{"formula": "NbAs₂", "sg": "C2/m", "case": "(100) biaxial strain, ε = -1.5%", "xc": "PBEsol", "remark": "without LO-TO splitting", "highest zone-center phonon frequency [cm-1]": 301, "experimental value": "unstrained NbAs2 (monoclinic, C2/m): highest zone-centre phonon = 300 cm⁻¹ (single crystal, 10 K, polarized Raman scattering)"}
{"formula": "Ba₂CaScSb₂", "sg": "P-4m2", "xc": "HSE06", "remark": "without LO-TO splitting", "highest zone-center phonon frequency [cm-1]": 217}
{"formula": "PbTi₄O₉", "sg": "C2", "case": "with the lattice vectors of PbGe₄O₉", "xc": "MACE-MPA-0 (machine-learned potential)", "remark": "without LO-TO splitting", "highest zone-center phonon frequency [cm-1]": 836}
{"formula": "RhSn₂", "sg": "I4/mcm", "case": "(001) biaxial strain, ε = +1%", "xc": "HSE06", "remark": "without LO-TO splitting", "highest zone-center phonon frequency [cm-1]": 237}
{"formula": "In₃Ga₂P₂Sb₃", "sg": "C2", "xc": "r2SCAN", "remark": "without LO-TO splitting", "highest zone-center phonon frequency [cm-1]": 332}
{"formula": "NaAu₂PSe₄", "sg": "I222", "case": "at a pressure of 1.5 GPa", "xc": "HISS", "remark": "without LO-TO splitting", "highest zone-center phonon frequency [cm-1]": 469}
{"formula": "ZnIn2", "sg": "I4/mcm", "xc": "vdW-DF-cx", "remark": "without LO-TO splitting", "highest zone-center phonon frequency [cm-1]": 167}
{"formula": "L12 NbRh₃", "case": "(110) biaxial strain, ε = -3%", "xc": "PET-OMat-S (machine-learned potential)", "remark": "without LO-TO splitting", "highest zone-center phonon frequency [cm-1]": 255}